## trigonal AsIn3P2 (#156), +1.5% (0001) biaxial strain, out-of-plane dimension fixed
LDA results
remark: without LO-TO splitting
highest phonon wavenumber at q = 0 (without LO–TO splitting): 318 cm-1

## tetragonal ClCs2F (#127)
vdW-DF-C09 results
remark: without LO-TO splitting
highest phonon wavenumber at q = 0 (without LO–TO splitting): 236 cm-1

## hexagonal Co3HfP2 (#191)
MACE-MPA-0 (machine-learned potential) results
remark: without LO-TO splitting
highest phonon wavenumber at q = 0 (without LO–TO splitting): 364 cm-1

## rhombohedral AsF4Na (#166)
PET-MAD-S 1.6 (machine-learned potential) results
remark: without LO-TO splitting
highest phonon wavenumber at q = 0 (without LO–TO splitting): 437 cm-1

## trigonal As2Mg3, +1% biaxial strain parallel to (10-10)
PBEsol results
remark: without LO-TO splitting
highest phonon wavenumber at q = 0 (without LO–TO splitting): 284 cm-1

## cubic AlRh (#221), constrained to the NiAl lattice
PBE+SOC results
remark: without LO-TO splitting
highest phonon wavenumber at q = 0 (without LO–TO splitting): 348 cm-1

## trigonal AlGa5P6 (#156), -1% biaxial strain parallel to (0001)
PBE results
remark: without LO-TO splitting
highest phonon wavenumber at q = 0 (without LO–TO splitting): 446 cm-1

## cubic CePdSn (#216)
LDA results
remark: without LO-TO splitting
highest phonon wavenumber at q = 0 (without LO–TO splitting): 148 cm-1

## InBPSb (R3m)
PBEsol results
remark: without LO-TO splitting
highest phonon wavenumber at q = 0 (without LO–TO splitting): 681 cm-1

## monoclinic NbO8SbSc2 (#8)
MACE-MPA-0 (machine-learned potential) results
remark: without LO-TO splitting
highest phonon wavenumber at q = 0 (without LO–TO splitting): 835 cm-1

## orthorhombic AgCd2InS4 (#31)
PET-MAD-S 1.6 (machine-learned potential) results
remark: without LO-TO splitting
highest phonon wavenumber at q = 0 (without LO–TO splitting): 316 cm-1

## rhombohedral Al2GaInSe6 (#146)
SevenNet-0+D3(BJ) (machine-learned potential) results
remark: without LO-TO splitting
highest phonon wavenumber at q = 0 (without LO–TO splitting): 309 cm-1

## Hf3Si3N8 (R3)
PET-OMat-S (machine-learned potential) results
remark: without LO-TO splitting
highest phonon wavenumber at q = 0 (without LO–TO splitting): 899 cm-1

## cubic HfMn (#221)
AM05 results
remark: doubtful: the cell isn't fully relaxed; without LO-TO splitting
highest phonon wavenumber at q = 0 (without LO–TO splitting): 207 cm-1

## trigonal Mo2S2SeTe (#156), +1% biaxial strain parallel to (0001)
r2SCAN+rVV10 results
remark: without LO-TO splitting
highest phonon wavenumber at q = 0 (without LO–TO splitting): 430 cm-1

## Co3IrSi4 (R3)
PET-OMat-S (machine-learned potential) results
remark: without LO-TO splitting
highest phonon wavenumber at q = 0 (without LO–TO splitting): 430 cm-1

## tetragonal CaMnSe3 (#87)
SevenNet-l3i5 (machine-learned potential) results
remark: not the ground state; doubtful: it relaxed to a cell whose proportions differ from the given one's by over 8%; without LO-TO splitting
highest phonon wavenumber at q = 0 (without LO–TO splitting): 266 cm-1

## cubic GaMnPt (#216)
PBEsol results
remark: not the ground state; without LO-TO splitting
highest phonon wavenumber at q = 0 (without LO–TO splitting): 197 cm-1

## trigonal GaGeHSr (#156)
r2SCAN results
remark: without LO-TO splitting
highest phonon wavenumber at q = 0 (without LO–TO splitting): 1192 cm-1

## TiO2 (P42/nmc)
PBEsol results
remark: without LO-TO splitting
highest phonon wavenumber at q = 0 (without LO–TO splitting): 674 cm-1
measured: TiO2 (P42/mnm): highest zone-centre phonon 828 cm⁻¹ (300 K, polarised Raman)

## Hg2AsF (P-6m2)
PET-MAD-S 1.6 (machine-learned potential) results
remark: without LO-TO splitting
highest phonon wavenumber at q = 0 (without LO–TO splitting): 216 cm-1

## monoclinic HfPtS4 (#10), +1.5% (100) biaxial strain, out-of-plane dimension fixed
SevenNet-0+D3(BJ) (machine-learned potential) results
remark: without LO-TO splitting
highest phonon wavenumber at q = 0 (without LO–TO splitting): 330 cm-1

## GaSb3Se4Te2, freestanding sheet, under an in-plane biaxial strain of +3%
PET-OMAD-S+D3(BJ) (machine-learned potential) results
remark: without LO-TO splitting
highest phonon wavenumber at q = 0 (without LO–TO splitting): 249 cm-1

## trigonal AlAsInP (#156)
MACE-MPA-0 (machine-learned potential) results
remark: without LO-TO splitting
highest phonon wavenumber at q = 0 (without LO–TO splitting): 359 cm-1